Calculated properties

| crystal | space group | case | method | remark | theoretical smallest direct gap [eV] | observed |
|---|---|---|---|---|---|---|
| GeSi$_2$O$_6$ | C2 | (001) plane strained biaxially by +1.6% | DFT (PBE) | - | 4.708 | - |
| InAlN2 | P3m1 | +1% uniaxial strain along [0001] | HSE06@PBE | - | 1.825 | Al0.5In0.5N (alloy, wurtzite, P63mc): optical gap 2.56 eV (film, sputtered on sapphire, degenerate n-type 10^20-10^21 cm-3, Burstein-Moss shifted) |
| ordered Au$_3$Ga$_{0.5}$Al$_{0.5}$F$_6$ | R$\bar{3}$m | external pressure of 20 GPa | DFT (PBEsol) | doubtful: the gap is so narrow that the bands may be crossed or inverted | 0.130 | - |
| brizziite (NaSbO$_3$) | - | (0001) plane strained biaxially by +2.4% | revPBE | - | 1.989 | unstrained NaSbO3 (ilmenite, R-3): band gap 3.6 eV |
| Ga4Te3S | Cmmm | - | r2SCAN meta-GGA | - | 0.259 | - |
| ScLuF6 | P2/m | - | DFT (PBE) | - | 4.960 | - |
| ordered Mg$_{0.5}$Zn$_{0.5}$O | Pmc2$_1$ | lattice fixed to that of CdZnO$_2$ | HSEsol | - | 3.064 | Mg0.5Zn0.5O (alloy, P63mc): band gap 4.5 eV (film) |
| scandium indium gallium oxide ScIn$_2$GaO$_6$ | R3 | (10$\bar{1}$0) plane strained biaxially by -3% | RPBE | - | 2.803 | - |
| cubic ZnS | - | (001) plane strained biaxially by +3% | DFT-LDA | - | 1.541 | unstrained ZnS (β, F-43m): band gap 3.6 eV (0 K) |
| ordered AgTa$_{0.5}$Nb$_{0.5}$O$_3$ | Amm2 | - | HSE06@PBE | - | 3.327 | - |
| magnesium tin nitride MgSnN$_2$ | P3m1 | - | HSE06 hybrid DFT | - | 0.611 | MgSnN2 (alloy, Fm-3m): band gap 2.3 eV |
| ordered In$_{0.75}$Ga$_{0.25}$P$_{0.75}$As$_{0.25}$ | Pmm2 | ε$_{biax}$ = +2.4% in the (001) plane, all other strains zero | DFT (PBEsol) | - | 0.161 | - |
| ordered HfS$_{0.5}$Se$_{1.5}$ | - | two-dimensional (2D) nanosheet | HSE06@PBE | - | 1.574 | - |
| HfSSe | P3m1 | (0001) plane strained biaxially by -1.2% | PBE+D3(BJ) | - | 1.427 | - |
| willemite-II Si$_3$N$_4$ | - | uniaxially strained by +2% along [111] | GFN1-xTB (tight binding) | - | 4.792 | unstrained Si3N4 (Fd-3m): band gap 5.05 eV |
| yttrium cadmium sulfide Y$_2$CdS$_4$ | Fd$\bar{3}$m | external pressure of 1.5 GPa | HSE06@PBE | - | 2.052 | - |
| Y$_2$BiSbO$_7$ | Imma | - | HSE06 hybrid DFT | - | 4.001 | - |
| CrPb2O5 | C2/m | -0.8% uniaxial strain along [100] | HSE06 hybrid DFT | - | 2.948 | - |
| zinc-blende SiGe | F-43m | - | PW91 | - | 1.237 | - |
| ordered Ge$_{0.5}$Si$_{0.5}$O$_2$ | Cmmm | applied [001]–[100] shear of +3.38% | GW (G0W0@PBE) | - | 5.553 | - |
| yttrium aluminum nitride YAl$_2$N$_3$ | P3m1 | - | r2SCAN meta-GGA | - | 3.057 | - |
| Al$_3$B$_4$N$_7$ | Cm | external pressure of 2 GPa | GLLB-SC | - | 5.835 | - |
| ordered In$_{0.5}$Ga$_{1.5}$O$_3$ | Cm | (010) plane strained biaxially by +1% | GLLB-SC | - | 3.800 | In0.5Ga1.5O3 (alloy, monoclinic beta-Ga2O3 type (dominant), C2/m): band gap 4.55 eV (film) |
| cesium lead chloride CsPbCl$_3$ | I4/mcm | - | DFT (PBEsol) | - | 2.077 | - |
| tetragonal BaTiO3 | P4mm | +0.75% biaxial strain in the (001) plane | GW (G0W0@PBEsol) | - | 3.631 | unstrained BaTiO3 (tetragonal, P4mm): smallest direct gap 3.13 eV (single crystal, 298 K, from k^2 extrapolation, optical absorption edge) |
| lanthanum yttrium oxide LaYO$_3$ | P3m1 | - | LAK | - | 5.003 | - |
| lanthanum yttrium chromium oxide LaYCr$_2$O$_6$ | R3 | external pressure of 5 GPa | LDA+U | - | 2.900 | - |
| indium gallium phosphide InGa$_2$P$_3$ | P3m1 | external pressure of 8 GPa | DFT (PBEsol) | - | 1.244 | - |
| PF$_5$ | I4/m | - | PBE+D3(BJ) | - | 6.015 | - |
| lithium phosphide Li$_2$P$_3$ | C2/m | external pressure of 3 GPa | PBEsol+D3(BJ) | - | 0.732 | - |
| α-cristobalite SiO$_2$ | P4$_1$2$_1$2 | -1.5% uniaxial deformation along [001], cell otherwise fixed | GLLB-SC | - | 9.722 | unstrained SiO2 (P42/mnm): optical gap 8.75 eV (single crystal, 290 K, optical absorption threshold) |
| LaMnFeIr2As12 | P-1 | - | DFT (PBE) | - | 0.595 | - |